First-principles data

At the DFT (PBEsol) level, tetragonal cerium silver arsenide CeAgAs₂ [P4/nmm, no. 129] shows a volume of 20.3 Å³/atom. In the lab, CeAgAs2 (P4/nmm) shows a volume of 21.88 Å³/atom (diffraction). At the BEEF-vdW level, a (001) slab of orthorhombic strontium calcium indium nitride SrCaInN [Cmcm, no. 63] (9.9 Å thick film) shows a density of states within about 0.2 eV of the Fermi level of 0.504 states/eV per atom. At the r2SCAN+D3(BJ)-ATM level, a (11-20) slab of rhombohedral yttrium nitride Y₄N₃ [R-3m, no. 166] (6.9 Å thick film) (remark: doubtful: it includes the strain energy of another functional's geometry) shows a surface energy of 1.92 J/m2. At the r2SCAN+SOC level, cubic HfCrRuAl intermetallic [F-43m, no. 216] (remark: doubtful: the gap is so narrow that the bands may be inverted) shows a hole mass (harmonic mean over directions) of 0.135 m_e. According to PBEsol+D3(BJ), monoclinic Hg₃Zn₁₂S₃As₂Se₁₀ [Cm, no. 8] (middle impurity pair) (remark: doubtful) has a net spin moment of the cell of 0.000 μB. At the BEEF-vdW level, Pt substituting for Au (site 4 of 4) in Au4In3Sn3 [P3m1] (25% Pt) shows a density of states within about 0.4 eV of the Fermi level of 0.404 states/eV per atom. At the EV93 level, Sr2CuCrO3S [P4/nmm] shows a largest spin moment on one atom of 2.743 μB. At the HSE06 hybrid DFT level, the (11-20) surface of LiMgH3 [R-3] (5.0 Å film) shows a distance between the film's outermost nuclei of 4.202 Å and a shortest distance between two atoms of 1.823 Å. At the r2SCAN meta-GGA level, B_C in trigonal Yb₂CN₂O₂ [P-3m1, no. 164] (substitution level 1/4) (remark: doubtful: the run may have ended in a false, metastable or unconverged electronic or spin state) shows a change in volume per atom of -0.492 %. At the OFR2 level, Ti substituting for Cr in K2LiCrF6 [Fm-3m] (1 in 4) shows a net spin moment of the cell of 10 μB and a largest spin moment on one atom of 2.799 μB. At the WC level, the (11-20) surface of LiBa2AgP2 [P-6m2] (8.9 Å film) shows a calculated smallest direct gap of 0.704 eV. At the DFT (PBEsol) level, Sb_Ge in monoclinic In₂SnGeTe₄ [P2/m, no. 10] (substitution level 1/4) shows a density of states within about 0.4 eV of the Fermi level of 0.407 states/eV per atom. At the DFT-LDA level, a neutral Mg-on-Rh antisite (8-fold site) in Mg5Rh6Bi [C2/m] (36-atom cell) shows a density of states within about 0.4 eV of the Fermi level of 0.305 states/eV per atom. According to r2SCAN meta-GGA, V_Ba (q = 0) (site 2 of 2) in trigonal barium indium tungsten oxide Ba₃In₂WO₉ [P-3m1, no. 164] (45 atoms per supercell) has a mean outward shift of the defect site's first shell of neighbours of 0.121 Å and a largest shift of a host atom of 0.234 Å. According to PET-OMAD-S (machine-learned potential), tetragonal MoPt₅Cu₄ intermetallic [P4/mmm, no. 123] has a formation energy of -0.19 eV/atom. At the r2SCAN meta-GGA level, orthorhombic magnesium rhodium telluride Mg₅Rh₆Te [Cmmm, no. 65] shows a formation energy of -0.57 eV/atom.